First-principles data

When Hf2ZrRuN4 in Pmmm is calculated with PET-OMat-S (machine-learned potential), the enthalpy of formation is -1.24 eV atom⁻¹.
We ran PET-OMat-S (machine-learned potential) on Mg2PtPb intermetallic in P63/mmc (P = 1 GPa) and found that its V/N is 20.7 Å^3/atom.
When L10 FePt in P4/mmm ((001) in-plane biaxial strain of -1%) is calculated with SevenNet-0 (machine-learned potential), the strain energy per atom is 2.259 meV per atom and the ⟨σ_∥⟩ (tension positive) is -2.677 GPa.
When C15 LuFe2 in Fd-3m (no spin) is calculated with DFT-PBEsol, the DOS near E_F (about ±0.2 eV) is 2.131 states/eV per atom.
When cinnabar-type HgSe ((0001) in-plane biaxial strain of +1.5%) is calculated with PBE+D3(BJ), the lowest zone-centre optic mode frequency (negative when imaginary) is 28.81 cm^-1.
We ran DFT-PBE on Si2GeSn in P3m1 and found that its V/N is 24.5 Å^3/atom.
When CsCl-type TiZn ((001) in-plane biaxial strain of +1.6%) is calculated with DFT-PBEsol, the V/N is 15.0 Å^3/atom.
When tantalum tungsten molybdenum carbide (TaW2Mo3C6) in P3m1 ((0001) in-plane biaxial strain of +0.75%) is calculated with DFT (r2SCAN), the V/N is 10.7 Å^3/atom.
We ran PET-OMat-S (machine-learned potential) on CuZr in R-3m and found that its E − E(Cm) is 284.4 meV per atom.
When Co3Cu4Pt intermetallic in P3m1 ((0001) in-plane biaxial strain of +2.4%) is calculated with DFT-PBEsol, the cell length a is 2.615 Å, the unit-cell edge length c is 16.27 Å, the theoretical density is 10.79 g/cm3, the average nearest-neighbor distance is 2.486 Å, the shortest Co–neighbor distance in the first coordination shell is 2.377 Å and the largest Co–ligand distance in the first coordination shell is 2.615 Å.
We ran PBE+D3(BJ) on InVP2Cl2 in P-6m2 and found that its DOS near E_F (about ±0.2 eV) is 0.743 states/eV per atom.
When a 2D slab of tungsten molybdenum telluride (WMoTe4) (strained +2.4% along both in-plane axes) is calculated with DFT-PBEsol, the ionization potential is 4.96 eV.
We ran DFT-PBEsol on cadmium manganese sulfide (CdMnS2) in R-3m (fixed CdMnSe2 cell) and found that its theoretical VBM–CBM gap is 0.28 eV. Experiment gives unstrained Mn0.5Cd0.5S (alloy) an optical gap of 2.24 eV (powder, direct-gap plot, (αhν)^2, diffuse reflectance Tauc plot).
When a 2D slab of VAsBr (fixed TaAsBr cell) is calculated with DFT-PBEsol (remark: doubtful), the workfunction is 4.23 eV.
We ran GFN1-xTB (tight binding) on SnSi4Ge5 in I-4m2 ((001) in-plane biaxial strain of +1.5%) (remark: doubtful: the gap is so narrow that the bands may be inverted) and found that its electron effective mass is 0.22 m₀.
When GeZr3O8 in Amm2 is calculated with MACE-MPA-0 (machine-learned potential), the V/N is 11.5 Å^3/atom. As measured, GeZr3O8 (I-42m) has a volume of 10.91 Å³/atom (diffraction).
When 3R-MoSSe is calculated with GFN1-xTB (tight binding) (remark: doubtful: it relaxed to a cell whose proportions differ from the given one's by over 8%), the V/N is 18.8 Å^3/atom.
We ran DFT-PBEsol on Al5GaAs6 in P31m and found that its enthalpy of formation is -0.41 eV atom⁻¹.
When 2H-Ge is calculated with GFN1-xTB (tight binding), the V/N is 24.4 Å^3/atom. As measured, Ge (Fd-3m) has a volume of 22.63 Å³/atom (298 K, diffraction).
When InAl2N3 in Cc (+0.75% biaxial strain in the (010) plane) is calculated with DFT-PBEsol, the cell length a is 9.811 Å, the b-axis length is 5.609 Å, the unit-cell edge length c is 6.154 Å, the theoretical density is 4.847 g/cm3, the average nearest-neighbor distance is 1.933 Å and the shortest N–neighbor distance in the first coordination shell is 1.874 Å.
When rubidium tin oxide (Rb2SnO2) in P212121 ((001) in-plane biaxial strain of -1%) is calculated with DFT-PBE, the strain energy per atom is 0.747 meV per atom and the ⟨σ_∥⟩ (tension positive) is -0.455 GPa.
When ruthenium cobalt nickel silicide (RuCoNiSi6) in P3m1 is calculated with PW91, the enthalpy of formation is -0.34 eV atom⁻¹.
We ran PBE+U on Ce3ZrO8 in C2/c and found that its V/N is 13.4 Å^3/atom.
We ran DFT (LDA) on iron nickel silicide (Fe2NiSi) in F-43m (P = 15 GPa) and found that its DOS near E_F (about ±0.2 eV) is 1.138 states/eV per atom, its mean Fermi velocity ⟨v_F⟩ is 2.369 10⁵ m/s, its spin polarization around the Fermi energy is -46.46 % and its maximum atom-resolved spin moment is 2.175 Bohr magnetons.